Calculated properties

At the optB88-vdW level, Au shows a Poisson's ratio (Voigt–Reuss–Hill average) of 0.439, a polycrystalline longitudinal sound velocity of 3.059 km s⁻¹, a transverse sound velocity vt of the polycrystalline aggregate of 1.008 km s⁻¹ and a θD from the mean sound velocity of 130.3 K. When it is measured, the Poisson's ratio is 0.42, the longitudinal speed of sound is 3.355 km/s (cubic, 0 K), the transverse speed of sound is 1200 m/s (293 K, hard-drawn) and the Debye temperature is 162 K (fcc).
According to r2SCAN+D3(BJ)-ATM, rock-salt ZrC (space group Fm-3m, #225) has a Poisson's ratio (Voigt–Reuss–Hill average) of 0.202, a polycrystalline longitudinal sound velocity of 8.419 km s⁻¹, a transverse sound velocity vt of the polycrystalline aggregate of 5.146 km s⁻¹ and a θD from the mean sound velocity of 719.8 K. In experiments on it, the Poisson's ratio is 0.2, the longitudinal speed of sound is 8.24 km/s (298 K) and the Debye temperature is 649 K (NaCl type, calorimetric).